1. orthorhombic MgSe₃Zn₂ (Imm2): GLLB-SC direction-averaged hole mass m_h (harmonic mean) 0.381 mₑ
2. monoclinic Si₄TaW₂Zr (Pm): DFT-PBEsol heat of formation -0.3 eV atom⁻¹
3. orthorhombic Nb₂O₅ (niobium pentoxide) (Pmm2), +4.5% biaxial strain in the (001) plane, other dimensions held: DFT-PBE direction-averaged hole mass m_h (harmonic mean) 2.000 mₑ, total energy per atom referenced to zero strain 57.38 meV/atom, mean in-plane stress σ_∥ (positive = tensile) 15.15 GPa
4. L12 MnPd₃: DFT-PBEsol volume per atom 14 Å³/atom [observed: MnPd3 (I4/mmm): volume 14.83 Å³/atom (diffraction)]